When tetragonal Ir8 Pd1 Pt1 [P4/m, #83] is calculated with LDA (VWN), the N(E) within ~0.4 eV of EF is 1.086 states/eV per atom.
We ran PBE0-1/3 on trigonal ordered GaP0.5As0.5 [P3m1, #156] (under +3.38% shear between [11-20] and [1-100]) and found that its calculated minimum direct band gap is 2.620 eV. Measurements on GaP0.5As0.5 (alloy, F-43m) find a smallest direct gap of 2.04 eV (polycrystal, 1e+17 carriers per cm³, 300 K, electroreflectance).
We ran PET-OMat-S (machine-learned potential) on trigonal Ag1 As2 Cd1 La1 [P3m1, #156] and found that its V/N is 25 Å3/atom.
When cubic Al1 N1 Y3 [Pm-3m, #221] (lattice parameters set to Sc3AlN values) is calculated with LAK, the calculated energy band gap is 0.0 eV.
We ran rMS-RPBEl on trigonal H6 K2 Sn1 [P-3m1, #164] and found that its calculated energy band gap is 1.5 eV.
When Pd3Al2 [I4/mmm] is calculated with PET-OMAD-S (machine-learned potential), the B0 is 159 GPa.
When Ba2Bi2O2Te3 [C2/m] is calculated with MACE-MPA-0 (machine-learned potential) (remark: without LO-TO splitting), the highest phonon wavenumber at q = 0 (without LO–TO splitting) is 511 cm⁻¹.
When rhombohedral Co3 Ni1 Te8 [R-3, #148] is calculated with OFR2 (remark: doubtful: it includes the strain energy of another functional's geometry), the enthalpy of formation is -0.2 eV atom⁻¹.
When rhombohedral Ag1 As1 Ba2 [R-3m, #166] is calculated with PBEsol, the elastic Debye temperature θD is 151.2 K.
When trigonal Al1 Cs2 F6 Li1 [P-3m1, #164] is calculated with PET-MAD-S 1.6 (machine-learned potential), the enthalpy of formation is -3.5 eV atom⁻¹.
We ran BEEF-vdW on orthorhombic Al4 Cu3 Rh1 [Cmmm, #65] and found that its enthalpy of formation is -0.4 eV atom⁻¹.
When orthorhombic Pb1 S1 Se3 Zn3 [Pmm2, #25] is calculated with r2SCAN, the V/N is 25 Å3/atom.
We ran r2SCAN+D3(BJ) on orthorhombic As1 N2 Nb1 Ta2 [Amm2, #38] and found that its V/N is 13 Å3/atom.
When orthorhombic Ag1 Ga3 Sc2 [Pmm2, #25] (at 8 GPa) is calculated with HSE06, the calculated energy band gap is 0.0 eV.
When cubic Ba2 O6 Ru1 Tl1 [Fm-3m, #225] is calculated with rSCAN (remark: not the ground state; doubtful: it includes the strain energy of another functional's geometry), the enthalpy of formation is -2.0 eV atom⁻¹.
When TiPt2S2Se4 [P3m1] (on the lattice of HfPt2S2Se4) is calculated with MVS, the calculated minimum direct band gap is 0.208 eV.
When orthorhombic ordered In0.5Ga0.5S [Pmn2_1, #31] is calculated with PBEsol, the static dielectric constant is 17.
When tetragonal Fe2 Lu1 Si2 [I4/mmm, #139] is calculated with r2SCAN, the calculated energy band gap is 0.0 eV.
When trigonal Ge2 O6 Zr1 [P-31m, #162] (under +4.5% shear between [11-20] and [0001]) is calculated with LDA, the calculated minimum direct band gap is 3.521 eV.
We ran LDA on SnBrI3 [P21] (remark: without LO-TO splitting) and found that its highest phonon wavenumber at q = 0 (without LO–TO splitting) is 244 cm⁻¹.
We ran r2SCAN+rVV10+SOC on Be2Zn3S2Se3 [R3m] (remark: doubtful: it includes the strain energy of another functional's geometry) and found that its enthalpy of formation is -0.9 eV atom⁻¹.
When VMoSSe3 [P3m1] (on the lattice of NbMoSSe3) is calculated with LDA, the N(E) within ~0.2 eV of EF is 0.286 states/eV per atom, the degree of spin polarisation around EF is -42.78 % and the max. atomic spin moment ms is 0.922 μ_B.
We ran HSE06+D3(BJ) on white P [P-1, #2] (at 1 GPa) and found that its V/N is 22 Å3/atom. As measured, P (P-1) at ambient pressure has a volume of 26.47 Å³/atom (158 K, diffraction).
We ran HSE06 on tetragonal Ag2 Cu1 In1 [I4/mmm, #139] (lattice parameters set to Pd2CuIn values) (remark: without LO-TO splitting) and found that its highest phonon wavenumber at q = 0 (without LO–TO splitting) is 211 cm⁻¹.
We ran vdW-DF2 on rhombohedral ordered Ga0.75Al0.25P0.5Sb0.5 [R3m, #160] (uniaxial strain ε = +2.4% along [11-20]) (remark: without LO-TO splitting) and found that its highest phonon wavenumber at q = 0 (without LO–TO splitting) is 389 cm⁻¹.
We ran PBEsol on hexagonal As1 Au1 Ca1 [P6_3mc, #186] and found that its V/N is 22 Å3/atom.
When Bi3SbO2S4 [Cm] is calculated with WC, the calculated energy band gap is 1.3 eV.
When rhombohedral Ga1 Ge1 Sb1 Se4 [R3m, #160] is calculated with rVV10 (remark: without LO-TO splitting), the highest phonon wavenumber at q = 0 (without LO–TO splitting) is 216 cm⁻¹.
We ran optB88-vdW on monoclinic Ba1 Nb2 O6 [C2/m, #12] and found that its V/N is 16 Å3/atom. In the lab, Ba1 Nb2 O6 (P21/c) shows a volume of 13.86 Å³/atom (diffraction).
We ran r2SCAN on orthorhombic ordered Mg1.5Zn0.5YSi2 [Fmmm, #69] and found that its ρ is 3.665 g cm⁻³, its mean nearest-neighbour (NN) spacing is 2.610 Å, its cell length a is 8.142 Å, its b-axis length is 8.345 Å, its unit-cell parameter c is 11.43 Å and its Mg–neighbour distance averaged over the 8 closest atoms is 2.803 Å.
When cubic O1 Te3 Zn4 [P-43m, #215] (biaxial ε∥ = -1.5%, (001) plane) is calculated with PET-OMAD-S (machine-learned potential), the min. optical phonon freq. at Γ (imag. as negative) is 56.14 cm⁻¹.
When tetragonal ordered CdS0.6Te0.4 [I-4m2, #119] (uniaxial strain ε = -0.75% along [001]) is calculated with PBEsol, the V/N is 28 Å3/atom.